DFT results

At the HISS+SOC level, TiPtRhZn [I-4m2] (lattice fixed to that of TiPtNiZn) shows a theoretical band gap of 0.00 eV. At the HSE06 level, IrAlS [Pmn2_1] (lattice fixed to that of IrGaS) shows a theoretical band gap of 1.23 eV. At the r2SCAN level, LuY4 [I4/m] shows a theoretical band gap of 0.00 eV. At the Hartree-Fock level, In2Al4AsSb5 [P3m1] shows a theoretical band gap of 5.41 eV. At the HSE06 level, Sb4O7 [P-1] (on the lattice of Bi4O7) shows a theoretical band gap of 3.49 eV. According to r2SCAN, karelianite (vanadium sesquioxide) ((11-20) biaxial strain, ε = +2%) has a theoretical band gap of 0.00 eV. Experimentally, unstrained V2O3 (C2/c) has a band gap of 0.6 eV (at an unstated temperature). According to HSE06, YTlS2 [R-3m] (lattice fixed to that of YTlSe2) has a theoretical band gap of 2.12 eV. According to HSE06, B3 beryllium selenide has a theoretical band gap of 3.52 eV. Experimentally, it has a band gap of 4.3 eV (adamantine, 300 K). At the HSE06 level, RaAu2Cl6 [Immm] shows a theoretical band gap of 0.00 eV. At the SCAN level, MgSe2 [R-3m] shows a theoretical band gap of 0.25 eV. According to HSE06, GaAlO3 [Cm] has a theoretical band gap of 4.97 eV. Measurements on GaAlO3 (alloy, R-3c) find a band gap of 6.45 eV (film, XPS energy-loss onset). According to HSE06, Cs2SrZn2Se3S [Cm] has a theoretical band gap of 2.77 eV. At the r2SCAN+SOC level, Cd5Cu [P-3m1] shows a theoretical band gap of 0.00 eV. At the LDA level, MgLaCu2 [Fm-3m] shows a theoretical band gap of 0.00 eV. At the HSE06 level, CaMg3Se4 [Cm] (uniaxially strained by -1.2% along [010]) shows a theoretical band gap of 3.54 eV. At the B1WC level, Cs2KCo3Se6 [C2/m] ((100) biaxial strain, ε = -2.4%) shows a theoretical band gap of 1.49 eV.